Simulation summary

* cubic Ba2BiTaO6 in Fm-3m, +1% uniaxial strain along [111]: AM05 strain energy 0.423 meV atom⁻¹, uniaxial stress (tension positive) 0.888 GPa
* tetragonal GeBiSbTe4 in No. 119: PBEsol average volume per atom 31.8 Å³ per atom
* trigonal SnPtS2Se2 in No. 164: PBE+D3(BJ) average volume per atom 21.3 Å³ per atom
* alpha-LiH2N: PBEsol directional harmonic mean hole mass ⟨1/mh*⟩⁻¹ 3.800 m_0
* cubic Laves phase HfV2: PBE average DOS within approximately ±0.2 eV of the Fermi level 2.381 states/eV per atom
* cubic AlP in No. 216, using the AlAs cell parameters: PBEsol Poisson's ratio (Hill) 0.175, longitudinal sound velocity vl (polycrystalline) 7.262 km/s, polycrystalline transverse sound velocity 4.559 km/s, Debye temperature ΘD from the average sound velocity 526.8 K; vs experiment: unstrained AlP (F-43m): Debye temperature = 687 K (300 K)
* RhCoAs in Pnma, +3.6% uniaxial strain along [010]: MACE-MPA-0 (machine-learned potential) strain energy 9.448 meV atom⁻¹, uniaxial stress (tension positive) 6.388 GPa
* orthorhombic ZrSi in No. 65: LAK average DOS within approximately ±0.2 eV of the Fermi level 0.387 states/eV per atom, ⟨vF⟩ 5.043 10⁵ m/s
* Cr3Si-type Nb3Rh, biaxial ε∥ = -1.6%, (001) plane: WC theoretical electronic band gap 0.00 eV; vs experiment: unstrained Nb3Rh (Pm-3n): band gap = 0 eV (a metal, no gap)
* tetragonal Li4NbO4 in No. 87, biaxial ε∥ = +0.5%, (001) plane: PET-OMAD-S (machine-learned potential) strain energy 0.303 meV atom⁻¹, ⟨σ∥⟩ (tension positive) 0.909 GPa
* hexagonal ordered Ge0.5Si0.5O2 in No. 173: HSEsol theoretical minimum direct band gap 6.168 eV
* rhombohedral ZrSi5N8 in No. 166: PET-OMat-S (machine-learned potential) C44 178.8 GPa, Poisson's ratio (Hill) 0.193, longitudinal sound velocity vl (polycrystalline) 10.59 km/s, polycrystalline transverse sound velocity 6.534 km/s, Debye temperature ΘD from the average sound velocity 1016 K
* InBAsSb in R3m: PET-MAD-S 1.6 (machine-learned potential) (remark: doubtful: it relaxed to a cell whose proportions differ from the given one's by over 8%; without LO-TO splitting) highest-frequency Γ mode without LO–TO splitting 643 1/cm
* trigonal In2AlAs3 in No. 156: HSE06+D3(BJ) theoretical minimum direct band gap 0.764 eV
* orthorhombic Fe3C in No. 62: LDA (remark: doubtful) magnetization M 1.00 μ_B/atom; vs experiment: saturation moment per atom = 1.2 μB (cementite, 291 K, average per Fe atom at 18 C)
* hexagonal WVSe4 in No. 187: PBE+D3(BJ) magnetization M 0.15 μ_B/atom
* tetragonal TiNbRu2 in No. 123: PBEsol enthalpy of formation -0.48 eV/atom
* tetragonal ordered PbHf0.5Ti0.5O3 in No. 107, biaxial ε∥ = -2%, (100) plane: r2SCAN directional harmonic mean hole mass ⟨1/mh*⟩⁻¹ 0.506 m_0, strain energy 9.261 meV atom⁻¹, ⟨σ∥⟩ (tension positive) -5.518 GPa
* Al5InTe3Se3, two-dimensional structure, under an in-plane biaxial strain of +1%: PBEsol average electron effective mass 0.29 m_0
* tetragonal ordered ZrGe0.5Si0.5O4 in No. 115, ε_biax = +3% in the (100) plane, all other strains zero: PBEsol strain energy 27.34 meV atom⁻¹, ⟨σ∥⟩ (tension positive) 5.868 GPa
* CaSnTi2O6 in Pmm2: PBE (remark: doubtful: it includes the strain energy of another functional's geometry) enthalpy of formation -2.70 eV/atom
* monoclinic ordered CuAlS0.5Se1.5 in No. 5: HSE06 theoretical electronic band gap 2.30 eV
* tetragonal RbBiRu2O6 in No. 123, using the KBiRu2O6 cell parameters: r2SCAN average DOS within approximately ±0.2 eV of the Fermi level 0.425 states/eV per atom
* trigonal VMoN2 in No. 156: SevenNet-l3i5 (machine-learned potential) average volume per atom 9.6 Å³ per atom